Calculated properties

Li2MnN2 (P-3m1) was studied in r2SCAN+rVV10, where its volume equals 8 Å3/atom. lithium tetramolybdate (C2) was studied in PBE, where its volume equals 33 Å3/atom. When Li2Mo4O13 (P21) is measured, the volume is 13.11 Å³/atom (153 K, diffraction). Mn<sub>4</sub>NbS<sub>8</sub> (Cm) was studied in r2SCAN, where its volume equals 20 Å3/atom. Within r2SCAN, PtCdGa (P4/nmm) is found to have a volume of 19 Å3/atom.